Computed values

formula, symmetry, system, measured, theory, V/N [Å³/atom]
Ag1 Cl1, P63/mmc, -, Ag1 Cl1 (Fm-3m): volume = 21.33 Å³/atom (diffraction), PBE, 26
F8 Mn3, P-1, -, -, r2SCAN+U, 13
K3Cu8Se6, C2/m, -, "volume = 20.60 Å³/atom (293 K, diffraction)", PBE, 21
K1 Pt1 Si2, R-3m, -, -, r2SCAN+rVV10, 22
Cl4 Na2 Pb1, P4/mmm, -, -, r2SCAN+rVV10, 26
Ruddlesden-Popper SrLa2Al2O7, I4/mmm, -, -, r2SCAN, 12
Co5 Ni4 V3, C2/m, -, -, r2SCAN, 11
Au1 Li1 Mg1 Sn1, F-43m, -, volume = 16.89 Å³/atom (diffraction), PBE, 19
As1 F6 H1, P1, -, -, r2SCAN+D4, 12
Ga3 Ir1 Li1, R-3m, -, -, PBE, 20
Co1 Cu2 F9, P-3m1, -, -, r2SCAN+U, 13
CuV2O6, Pm, -, -, r2SCAN+U, 11
Cs3 Nb1 O6, C2, -, -, r2SCAN, 22
Cl7 Cr3 Te1, P3m1, -, -, r2SCAN+rVV10, 24
F6 Os1 Pb1, P-1, -, -, r2SCAN, 16
Cu1 Na4 O4, P-1, -, -, r2SCAN, 13
As6 Cs1 Mo3 Rb2 Re3, Amm2, no spin, -, r2SCAN, 29
BaRhPt, P4122, -, -, PBE, 21
Ta4 Ti1 W3, Im-3m, no spin, -, r2SCAN, 17
As1 In1 Pt5, P4/mmm, -, -, PBE, 17
Mg2 Ni1 Si1, P63/mmc, -, -, PBEsol, 16
Ag1 Ga2 Na1 O4, I-4, -, -, r2SCANh, 13
tetragonal LaBiOS2, -, -, -, r2SCANh, 23
Ag4 Pr1 Zn1, R3m, -, -, r2SCAN, 19